We ran PBE0@PBE on MgSnO2 in P4mm (lattice parameters set to CdSnO2 values) and found that its calculated minimum direct band gap is 3.205 eV. We ran B3LYP on Sr3ZrTi2O9 in P-3m1 and found that its calculated minimum direct band gap is 4.280 eV. We ran GFN1-xTB (tight binding) on Si3C2Ge in Cm ((001)-plane biaxial strain: +1.5%) and found that its calculated minimum direct band gap is 0.943 eV. When SnWO5 in Pm ((001)-plane biaxial strain: -0.5%) is calculated with PBEsol, the calculated minimum direct band gap is 0.932 eV. We ran HSE06@PBE on CsRbIn2BrCl5 in Imm2 and found that its calculated minimum direct band gap is 2.405 eV. We ran PBEsol on Cs2SiF6 in Fm-3m (5 GPa) and found that its calculated minimum direct band gap is 8.033 eV. When SnSi3CGe3 in Cm ([100] axis strained uniaxially by +1%) is calculated with HSE06@PBE (remark: doubtful: the step to a band edge, which was taken from another method's bands, may not hold here), the calculated minimum direct band gap is 0.520 eV. We ran HSE06+D3(BJ) on BaCaTi2O6 in P4/mmm and found that its calculated minimum direct band gap is 3.580 eV. We ran rVV10 on WMo3O12 in Pm ([100] axis strained uniaxially by +1%) and found that its calculated minimum direct band gap is 2.494 eV. We ran PBE0@PBE on InGa3Al2N6 in Cm (+2% uniaxial strain along [100]) and found that its calculated minimum direct band gap is 3.526 eV. When Ag3AsSe3 in R3c is calculated with PBE+D3(BJ), the calculated minimum direct band gap is 0.950 eV. When sodalite-type MgO ((001)-plane biaxial strain: -2%) is calculated with LAK, the calculated minimum direct band gap is 3.146 eV. As measured, unstrained MgO (Fm-3m) has a band gap of 7.7 eV (direct, optical). When MnS in P63/mmc (on the lattice of MnSe) is calculated with PBE, the calculated minimum direct band gap is 0.645 eV. When zinc-blende SiGe in F-43m (sheared by +3.38% between the [110] and [001] axes) is calculated with AM05, the calculated minimum direct band gap is 1.357 eV. We ran HSE06 on Ga5P4As in I-4 and found that its calculated minimum direct band gap is 2.571 eV. When GaP0.8As0.2 (alloy, F-43m) is measured, the smallest direct gap is 2.44 eV (polycrystal, 1e+17 carriers per cm³, 300 K, electroreflectance). When demicheleite-(I) (BiSI) ([010] axis strained uniaxially by +3%) is calculated with PBEsol+D3(BJ), the calculated minimum direct band gap is 1.617 eV. In experiments on unstrained BiSI (Pnma), the smallest direct gap is 1.63 eV (room-temperature photoluminescence peak).